First-principles data

With LAK, we obtain for CaCuP (space group P63/mmc) (+0.75% biaxial strain in the (0001) plane) a computed energy band gap of 0.23 eV. When CaCuP (hexagonal, planar Cu-P sheets, P63/mmc) is measured, the band gap is 0.9 eV (film, optical transmission and reflection).
Calculations on Au10 Ba1 Sr1 (space group #191) (uniaxially strained by +1.6% along [0001], zero transverse strain) with WC yield a computed energy band gap of 0.00 eV.
Calculations on B2 C2 La1 (space group #127) ((001) in-plane biaxial strain of +1%) with DFT (PBEsol) yield a computed energy band gap of 0.00 eV.
With HSE06 hybrid DFT, we obtain for a sheet of HfTiS6 (+1% biaxial strain in its plane) a computed energy band gap of 1.54 eV.
With HSE06@PBE, we obtain for a sheet of Ga1 Se1 a computed energy band gap of 2.61 eV.
Calculations on Re1 Te4 Ti1 (space group #187) (at a pressure of 0.5 GPa) with HSEsol yield a computed energy band gap of 0.00 eV.
Calculations on Cl2 I1 Na3 (space group #187) with HSE06@PBE yield a computed energy band gap of 3.51 eV.
Calculations on Cd3 Mg2 Te6 Zn1 (space group #21) (uniaxially strained by +1% along [100], zero transverse strain) with DFT (PBE) yield a computed energy band gap of 1.13 eV.
Calculations on Ba2LaTaO6 (space group Pmm2) (at 2 GPa) with HSE06@PBE yield a computed energy band gap of 4.55 eV.
With PBE0@PBE, we obtain for double perovskite Cs2AgSbCl6 (space group #225) a computed energy band gap of 3.08 eV.
Calculations on Pt2 S1 Se1 Te2 (space group #156) with rev-vdW-DF2 yield a computed energy band gap of 0.00 eV.
With DFT (PBE), we obtain for Al2 As1 Sb1 (space group #156) a computed energy band gap of 0.33 eV.